MgPbO2 [P4mm]
functional: DFT-LDA
theoretical bandgap energy: 1.83 eV

RuNiGeSi [Pmn2_1, #31], -3% uniaxial deformation along [100]
functional: DFT-LDA
theoretical bandgap energy: 0.00 eV

SnC [P3m1]
functional: HSE06@PBE
theoretical bandgap energy: 1.40 eV

LaCuOS [P4/nmm, #129], +2% equibiaxial strain in (001)
functional: GW (G₀W₀@PBE)
theoretical bandgap energy: 2.70 eV
experiment: unstrained LaCuOS (ZrCuSiAs type, P4/nmm): band gap = 3.1 eV (direct)

LiAg3Cl4 [P-43m, #215], -2% equibiaxial strain in (001)
functional: DFT (PBE)
theoretical bandgap energy: 1.94 eV

Nb3GeO8 [P4/mmm, #123]
functional: r2SCAN meta-GGA
theoretical bandgap energy: 0.00 eV

In2AlAs3 [P3m1, #156]
functional: GLLB-SC
theoretical bandgap energy: 0.84 eV

S [P3_221, #154]
functional: r2SCAN meta-GGA
theoretical bandgap energy: 1.94 eV
experiment: S (Fddd): band gap = 2.6 eV (300 K)

YAlN2 [R-3m, #166], using the InAlN2 cell parameters
functional: DFT (PBEsol)
theoretical bandgap energy: 0.25 eV

InB3N4 [C2/m]
functional: DFT-LDA
theoretical bandgap energy: 0.22 eV

SnGe2Te3 [P3m1, #156]
functional: HSE06 hybrid DFT
theoretical bandgap energy: 0.57 eV

ordered Ge0.375Si0.625 [Cm, #8]
functional: DFT (PBEsol)
theoretical bandgap energy: 0.43 eV

Cs6ZnSnTe6 [Cm, #8]
functional: PBE0@PBE
theoretical bandgap energy: 2.65 eV

FeRh2Ni [P-6m2, #187]
functional: DFT (PBEsol)
remark: doubtful
theoretical bandgap energy: 0.00 eV

ScBa2NbO6 [P4/mmm], +1.6% biaxial strain in the (001) plane
functional: B3LYP
theoretical bandgap energy: 2.05 eV

marshite (CuI), -0.75% equibiaxial strain in (111)
functional: PBE0
theoretical bandgap energy: 2.92 eV
experiment: unstrained CuI (F-43m): band gap = 3.12 eV